crystal; space group; case; theory; remark; maximum zone-center phonon frequency (no LO-TO splitting) [1/cm]; experiment
monoclinic GaB5N3Sb3; Cm, #8; -; PET-OMAD-S (machine-learned potential); without LO-TO splitting; 1159; -
tetragonal CuTa; P4/nmm, #129; -; MACE-MPA-0 (machine-learned potential); without LO-TO splitting; 206; -
cubic PtCo4Nb; F-43m, #216; -; PET-OMat-S (machine-learned potential); without LO-TO splitting; 346; -
hexagonal ZrCuLa3S7; P63, #173; -; PET-OMat-S (machine-learned potential); without LO-TO splitting; 371; -
NbW2CoAl2; Pmma; -; SevenNet-0 (machine-learned potential); "doubtful: it relaxed to a cell whose proportions differ from the given one's by over 8%; without LO-TO splitting"; 366; -
monoclinic C4H21NO6; P21/m, #11; under 0.5 GPa pressure; rVV10; without LO-TO splitting; 3299; -
orthorhombic Al4PtCo3; Pmmm, #47; -; PBEsol; without LO-TO splitting; 382; -
monoclinic CrRu3Ta2N6; C2/m, #12; -; PET-OMat-S (machine-learned potential); without LO-TO splitting; 572; -
tetragonal OsMn3Y2Si4; P-4m2, #115; -; PET-OMat-S (machine-learned potential); without LO-TO splitting; 408; -
RbAgC2; P42/mmc; -; PET-OMAD-S (machine-learned potential); without LO-TO splitting; 1989; RbAgC2 (P4/mmm): highest zone-centre phonon = 1961 cm⁻¹ (powder, Raman)
rhombohedral Cu3TeS3F; R3m, #160; -; SevenNet-l3i5 (machine-learned potential); without LO-TO splitting; 334; -
trigonal Nb3Pb2CaO9; P-3m1, #164; -; MACE-MPA-0 (machine-learned potential); without LO-TO splitting; 607; -